Calculations on the (01-12) surface plane of UHf4N5 (space group R-3m, no. 166) with DFT-r2SCAN yield a WF of 4.2 eV.

Calculations on strontium hexafluorophosphate (Sr(PF6)2) (space group P-4m2, no. 115) with r²SCAN+rVV10 yield a shear modulus G of 6 GPa and an elastic modulus of 17 GPa.

With revTPSS, we obtain for WRh5 (space group Cmmm) a mean atomic volume of 14 Å^3/atom.

Calculations on ZnAl2Te4 (space group I-4) with the study of doping limits (r²SCAN+rVV10, against HSE06's band edges) yield a Fermi-level limit for hole doping, measured upward from the top of the valence band of 0.50 eV and an n-type doping limit below the CBM of 0.59 eV.

Calculations on Li2BeSiO4 (space group C2221) with r²SCAN+rVV10 yield a mean atomic volume of 9 Å^3/atom. Experiment gives Li2BeSiO4 (Pc) a volume of 8.88 Å³/atom (diffraction).

Calculations on Ca8Ge7PO24 (space group P-1, no. 2) with r²SCANh yield a calculated band-gap energy of 0.0 eV.

Calculations on the (010) surface plane of W2Si (space group Fddd, no. 70) with DFT-PBEsol yield a WF of 4.4 eV.

With DFT-r2SCAN, we obtain for the (110) surface plane of Zr3Si (space group P4_2/n, no. 86) (remark: on the second side of (110), next to Zr) a ΔE‡_diss(H2*, r²SCAN) of 0.04 eV, a r2SCAN energy of H2 fragments coadsorbed on neighboring sites of -2.11 eV and a transition-state (TS) energy for H2 splitting at the r2SCAN level of -0.35 eV.

With DFT-r2SCAN, we obtain for a dilute Zn solute in AlTiN2 (space group R-3m, no. 166) an E_sol(Zn) of 0.40 eV, an enthalpy of dissolution per Zn atom at saturation of 0.40 eV and a change in supercell volume due to one Zn atom of 0.8 Å3.

Calculations on In24RuAs7Se24 (space group P1) with DFT-HSE06 yield a calculated E_g (direct) of 0.91 eV.

Calculations on Na6MgO4 (space group P6_3mc, no. 186) with DFT-r2SCAN yield a magnetic moment per atom of 0.0 μB/atom.

Calculations on KTiTaO5 (space group Pnma, no. 62) with DFT-PBEsol yield a mean atomic volume of 14 Å^3/atom.